| formula | space group | system | theory | remark | result | measured |
|---|---|---|---|---|---|---|
| Sn3SiGe4 | P-43m, #215 | - | DFT (PBEsol) | doubtful | DOS within ~0.2 eV of EF 0.028 states/eV per atom | - |
| Mo2SSeTe2 | P-6m2 | P-6m2 order with 0% unlike pairs | DFT-LDA | - | ΔHf -0.57 eV atom⁻¹ | - |
| InGaBi2 | R3m, #160 | - | LAK | - | DOS within ~0.2 eV of EF 0.113 states/eV per atom | - |
| ZrSnS4 | - | isolated sheet, same cell size and shape as ZrSnSe4 | revPBE | - | theoretical band gap Eg 0.45 eV | - |
| Mn3FePd3Ni | Imm2, #44 | -1.5% [100] uniaxial strain | DFT (PBE) | not the ground state | net spin moment 2.02 μB/atom | - |
| NaLiS2 | P-6m2, #187 | - | DFT (PBEsol) | - | electron effective mass 0.52 m_0 | - |
| ZrO2 | Pca21 | +2% biaxial strain in the (001) plane, other dimensions held | DFT (PBEsol) | doubtful | electron effective mass 2.04 m_0 | - |
| In3AlB2N6 | P31m, #157 | - | PBE0 | - | theoretical band gap Eg 2.79 eV | - |
| Sc4GaN5 | C2/m | +2% biaxial strain in the (100) plane | PET-OMat-S (machine-learned potential) | - | energy relative to the unstrained structure 10.97 meV atom⁻¹; mean in-plane normal stress in the tension-positive convention 7.535 GPa | - |
| Ba2IrO4 | I4/mmm, #139 | - | DFT (PBE) | - | theoretical band gap Eg 0.00 eV | Ba2IrO4 (I4/mmm): band gap 0.11 eV (film, 295 K, optical absorption edge) |
| Pb3TeO6 | P21/m | - | rev-vdW-DF2 | - | volume per atom 18.2 Å³/atom | - |
| BeF2 | Fm-3m, #225 | - | HSE06@PBE | - | theoretical band gap Eg 8.26 eV | - |
| GeZnO2 | Pmma, #51 | - | rVV10 | - | ρ 4.504 g cm⁻³; nearest-neighbor distance averaged over all atoms 2.047 Å; lattice constant a 5.404 Å; lattice constant b 5.445 Å; c-axis lattice parameter 4.260 Å; mean distance between the germanium site and the 4 closest atoms 2.120 Å | - |
| Sr2MnFeO6 | Fm-3m, #225 | - | r2SCAN meta-GGA | doubtful | DOS within ~0.2 eV of EF 0.203 states/eV per atom; spin polarization around the Fermi energy 9.17 % | - |
| WSSe | - | isolated sheet, +1.5% equibiaxial in-plane strain | PBE0@PBE | doubtful | electron affinity 2.90 eV | - |
| K3Ta2NbO9 | P4/mmm, #123 | shear strain of +2.25% between the [100] and [001] directions | DFT (PBEsol) | - | energy relative to the unstrained structure 1.937 meV atom⁻¹; tangential stress 2.203 GPa | - |